Computed values

Compound, Symmetry, System, Theory, Remark, Result, lab value
SiGe3O8, Immm, -, DFT-PBEsol, -, calculated Eg^dir 2.258 eV, -
Br2 I1 Tl3, P-6m2, -, DFT-PBEsol, -, static εr 18, -
Al2 As1 Ga1 Sb2, P3m1, -, B3PW91, -, calculated Eg^dir 1.066 eV, -
Ge1 O6 Si2, C222, -, DFT-r2SCAN, doubtful, orientationally averaged effective hole mass (harmonic average) 2.993 mₑ, -
Ga1 In1 N2, P3m1, -1% uniaxial strain along [11-20], LAK, -, calculated Eg^dir 0.987 eV, "In0.5Ga0.5N (alloy, wurtzite, P63mc): band gap = 1.75 eV (film, 295 K, optical absorption)"
Hf2 O9 Pb3 Sn1, P4mm, -, DFT-PBEsol, -, atomic volume 14 A^3/atom, -
cotunnite-type SrH2, Pnma, -, PBE0@PBE, -, calculated Eg^dir 5.671 eV, -
Cd1 Pb3 Se2 Te2, R3m, +1.5% shear strain between [11-20] and [1-100], GFN1-xTB (tight binding), -, total energy per atom referenced to zero strain 0.551 meV atom⁻¹; shear stress 0.426 GPa, -
orthorhombic MgSiN2, -, +2% biaxial strain in the (010) plane, DFT-PBEsol, -, atomic volume 11 A^3/atom, -
Si2 Ti1 Zr1, Pmmm, -, DFT-PBE, -, N(E) within ~0.2 eV of EF 0.532 states/eV per atom, -
HgTe, F-43m, -, PBE+D3(BJ), -, ΔEf -0.1 eV atom⁻¹, "formation enthalpy = -32.2 kJ/mol (cubic, 298 K)"
Co1 Ni1 Si1, Pnma, -, DFT-PBE, -, lattice parameter a 5.001 Å; unit-cell edge length b 3.675 Å; unit-cell edge length c 7.052 Å, "a = 4.964 Å (powder, Guinier X-ray diffraction, on the paper's own axes)"
K5 Li1 Se3, P-62m, at 1 GPa, DFT-PBE, -, lattice parameter a 8.634 Å; unit-cell edge length c 4.686 Å; crystal density 2.412 g cm⁻³; nearest-neighbor distance averaged over all atoms 2.912 Å; minimum first-shell distance around Se 2.481 Å; maximum first-shell Se–neighbour separation r_max 2.481 Å, -
As1 Nb2 P1, Imm2, -, DFT (LDA), -, atomic volume 16 A^3/atom, -
Co1 F4 K1 Na1, Fmm2, -, SevenNet-l3i5+D3(BJ) (machine-learned potential), -, highest Γ-point phonon frequency of the simulation cell 533.0 1/cm, -
stannite Cu2HgGeS4, -, "+2.25% biaxial strain in the (001) plane, other dimensions held", DFT-PBEsol, without LO-TO splitting, ω_max(Γ) 341 1/cm, -
Ba2 O6 Sn1 Ti1, P4mm, +3% shear strain between [001] and [100], HSE03, -, calculated energy gap 3.8 eV, -
Heusler TiAlRu2, Fm-3m, -, DFT-PBE, without LO-TO splitting, ω_max(Γ) 318 1/cm, -
Fe1 Mn1 Ni2, Pmmm, +1.12% shear strain between [001] and [010], DFT-PBEsol, -, nearest-neighbor distance averaged over all atoms 2.457 Å; minimum first-shell distance around Fe 2.470 Å; maximum first-shell Fe–neighbour separation r_max 2.489 Å, -
As3 In4 N1, Pmm2, -1% biaxial strain in the (010) plane, DFT-PBE, -, N(E) within ~0.2 eV of EF 0.045 states/eV per atom, -
Cd2 Hg1 S3, P3m1, +2% biaxial strain in the (0001) plane, GW (G₀W₀@PBE), -, calculated energy gap 0.7 eV, -
ScInGa2N4, Pm, -, DFT-PBEsol, -, effective mass of electrons 0.19 mₑ, -
Co3 Fe1 Mn1 Ni3, R-3m, -, SevenNet-0 (machine-learned potential), -, K0 129 GPa, -
Re4 Se3 Te5, Pm, -, rev-vdW-DF2, -, N(E) within ~0.4 eV of EF 0.324 states/eV per atom, -